WO$_3$ (space group Cmcm) by DFT-PBE -> formation energy from the elements -2.2 eV/atom [lab value: WO3 (P21/c): formation enthalpy = -842.9 kJ/mol]
ZnSe by DFT-PBEsol (remark: without LO-TO splitting) -> ω$_{max}$(Γ) 210 cm^-1 [lab value: highest zone-centre phonon = 207 cm⁻¹ (zincblende, Raman scattering)]
Nb$_2$TiRe (space group P2/m), biaxial ε$_∥$ = +1.2%, (001) plane by PET-OMAD-S (machine-learned potential) (remark: without LO-TO splitting) -> ω$_{max}$(Γ) 244 cm^-1
HgZnS2 (space group P-3m1) by PET-OMAD-S+D3(BJ) (machine-learned potential) -> arithmetic mean of the Voigt and Reuss shear moduli 13.89 GPa, VRH-averaged elastic modulus E 38.65 GPa, Poisson's ratio (Voigt–Reuss–Hill average) 0.391
Ta$_2$N (space group I4$_1$/amd) by DFT-PBE (remark: doubtful: it includes the strain energy of another functional's geometry) -> formation energy from the elements -0.8 eV/atom [lab value: Ta2N (phase not stated): formation enthalpy = -65 kcal/mol (298 K)]
ordered Mg$_{0.25}$Zn$_{0.75}$Se (space group Pm$\bar{3}$m) by SevenNet-0 (machine-learned potential) -> mean atomic volume 20 Å^3/atom
TiTaGe2 (space group Pmm2) by MS2 -> density of states within about 0.2 eV of the Fermi energy 0.426 states/eV per atom, ⟨v$_F$⟩ 6.052 10⁵ m/s
TaNb$_4$VN$_6$ (space group P$\bar{6}$), uniaxially strained by +2% along [1$\bar{1}$00] by DFT-r2SCAN -> mean atomic volume 11 Å^3/atom
wolframite-type MnWO4, spins ferromagnetic by DFT-PBEsol -> mean atomic volume 11 Å^3/atom [lab value: MnWO4 (P2/c): volume = 11.50 Å³/atom (diffraction)]
ordered MoSe$_{0.5}$S$_{1.5}$ (space group P3m1) by DFT (LDA) -> orientationally averaged effective hole mass (harmonic average) 0.796 m_0
Mg$_3$SeTe$_2$ (space group Imm2) by DFT-r2SCAN -> formation energy from the elements -1.2 eV/atom
MoPtSe$_4$ (space group P$\bar{6}$m2) by DFT (LDA) -> density of states within about 0.2 eV of the Fermi energy 0.530 states/eV per atom